{"compound": "Ga4Pb", "space_group": "I4/m", "system": "on the lattice of Al4Pb", "method": "HSE", "computed electronic band gap [eV]": 0.00}
{"compound": "Rb2YH5", "space_group": "I4mm, #107", "method": "r²SCAN", "remark": "doubtful: it relaxed to a cell whose proportions differ from the given one's by over 8%", "volume per atom [Å³ per atom]": 29.0}
{"compound": "monoclinic Ga2S3", "space_group": "Cc", "method": "GGA-PBEsol", "volume per atom [Å³ per atom]": 21.3, "expt.": "volume = 21.34 Å³/atom (294 K, diffraction)"}
{"compound": "Mg2NiCu", "space_group": "P4/mmm, #123", "method": "PET-OMat-S (machine-learned potential)", "volume per atom [Å³ per atom]": 14.7}
{"compound": "Cs2PbBr4", "space_group": "C2/m, #12", "method": "PET-OMat-S (machine-learned potential)", "volume per atom [Å³ per atom]": 42.4}
{"compound": "Cs2NaRhCl6", "space_group": "Fm-3m, #225", "method": "GGA-PBEsol", "CBM effective mass [m₀]": 0.70}
{"compound": "4H-SnS2", "space_group": "P63mc, #186", "system": "+4.5% (0001) biaxial strain", "method": "rev-vdW-DF2", "elastic strain energy [meV atom⁻¹]": 36.08, "average in-plane stress (tensile positive) [GPa]": 5.286}
{"compound": "Ca4PCl5", "space_group": "C2/m, #12", "system": "+2% axial strain in the [100] direction", "method": "r²SCAN", "elastic strain energy [meV atom⁻¹]": 2.138, "uniaxial stress (tension positive) [GPa]": 1.207}